Calculated properties

r2SCAN meta-GGA run on SnLa2SrO6 in No. 146, 67% unlike-species pairs, R3 ordering (remark: doubtful: a label or description may not fit the structure that was computed) finished: energy relative to the R3 order with 71% unlike pairs = -10.78 meV/atom
r²SCAN+D3(BJ) run on C6Al2Cl10N2S4 in No. 2, +2% [001] uniaxial strain finished: calculated band gap = 0.94 eV
r2SCAN meta-GGA run on FeMn2Ca3O9 in No. 156 finished: volume = 10.5 Å³ per atom
rMS-RPBEl run on Cu4PbCdO6 in No. 25 finished: density of states within about 0.4 eV of the Fermi level = 0.307 states/eV per atom
DFT-LDA run on MgFe2MnN in No. 123, (001) biaxial strain, ε = +2% finished: density of states within about 0.2 eV of the Fermi level = 0.917 states/eV per atom, spin polarisation near the Fermi level = -11.97 %, largest spin moment on one atom = 1.209 μB, magnetocrystalline anisotropy (positive for an easy axis) = -0.039 meV/atom, magnetocrystalline anisotropy per volume (positive for an easy axis) = -0.602 MJ/m³, orbital moment of the most magnetic element = 0.024 μB
rMS-RPBEl run on WSi4C5 in P3m1 finished: density of states within about 0.2 eV of the Fermi level = 0.172 states/eV per atom
GAM run on Ga2K2As3 in No. 14, +1.5% [100] uniaxial strain finished: hole mass (harmonic mean over directions) = 0.395 m_e
SevenNet-0+D3(BJ) (machine-learned potential) run on VTiZr2S8 in No. 164 finished: bulk modulus = 40 GPa
HSE06 hybrid DFT run on K3Cs3H4F2 in No. 5 (remark: doubtful) finished: hole mass (harmonic mean over directions) = 1.342 m_e
MACE-MPA-0 (machine-learned potential) run on Cu4In2Al2S6TeSe in P1, at 1 GPa finished: volume = 21.5 Å³ per atom
HSE06+D3(BJ) run on PtV2SnS8 in P2/m finished: volume = 18.3 Å³ per atom
HLE16 run on Rb2MgCdF6 in Fm-3m, -2% biaxial strain in the (001) plane (remark: doubtful) finished: hole mass (harmonic mean over directions) = 4.564 m_e
r2SCAN meta-GGA run on Fe3SrBa2O9 in No. 164 finished: volume = 11.9 Å³ per atom
r²SCAN+D4 run on CB4Cl6O in No. 160, under an applied pressure of 1.5 GPa finished: volume = 19.3 Å³ per atom [experiment: CB4Cl6O (R3m) at ambient pressure: volume = 22.69 Å³/atom (292 K, diffraction)]
PET-OMat-S+D3(BJ) (machine-learned potential) run on InScY2N4 in No. 12 finished: bulk modulus = 168 GPa
DFT (PBEsol) run on AgCo in No. 166, AFM stacking of FM (11-20) layers finished: density of states within about 0.4 eV of the Fermi level = 1.578 states/eV per atom, largest spin moment on one atom = 1.436 μB, energy relative to the ferromagnetic start = 177.2 meV per Co atom